DFT results

Cu4Al, film with its surfaces parallel to the (110) planes, about 12 Å thick ({210} on the underlying cubic axes)
functional: PBEsol
calculated electronic band gap: 0.00 eV

MnZn12 (Im-3, No. 204)
functional: r²SCAN
calculated electronic band gap: 0.00 eV

Ba6O5F (C2/m, No. 12)
functional: HISS
calculated electronic band gap: 0.00 eV

HfRuCoAl (F-43m), (110) surface, 8.6 Å film
functional: HSE06
calculated electronic band gap: 0.00 eV

Cu2SnGeO6 (Pmm2)
functional: rev-vdW-DF2
calculated electronic band gap: 0.00 eV

TaNi2S3 (P21/m, No. 11)
functional: rev-vdW-DF2
calculated electronic band gap: 0.00 eV

Pb3CdSeTe3 (Amm2)
functional: HISS
calculated electronic band gap: 0.62 eV

(100)-oriented CuGe2As3 surface (Imm2, No. 44), 4.0 Å film
functional: r²SCAN
calculated electronic band gap: 0.52 eV

InGa3N4 (I-42m, No. 121)
functional: HISS
calculated electronic band gap: 2.96 eV
lab value: InGa3N4 (alloy, P63mc): band gap = 2.55 eV (film, 105 nm, 295 K, optical transmission)

InTe (R-3m)
functional: optB86b-vdW
calculated electronic band gap: 0.22 eV
lab value: InTe (tetragonal TlSe-type, I4/mcm): band gap = 0.4 eV (77 K, scanning tunnelling spectroscopy)

(010)-oriented La3Ga2Ge4 surface (C2/m, No. 12), 8.5 Å film
functional: HSE06
calculated electronic band gap: 0.00 eV

TiGe, (001) film, about 9 Å thick
functional: HSE06
calculated electronic band gap: 0.00 eV

(11-20)-oriented Sr2AuAl surface (R3m, No. 160), 6.7 Å film
functional: HSE06
calculated electronic band gap: 0.00 eV

PbSn2ZnS4 (P1, No. 1)
functional: r²SCAN
calculated electronic band gap: 0.93 eV

scandium tantalate (Cmmm, No. 65)
functional: B1WC
calculated electronic band gap: 3.96 eV

(010)-oriented SrN6 surface (Fddd, No. 70), 5.7 Å film
functional: HSE06
calculated electronic band gap: 5.25 eV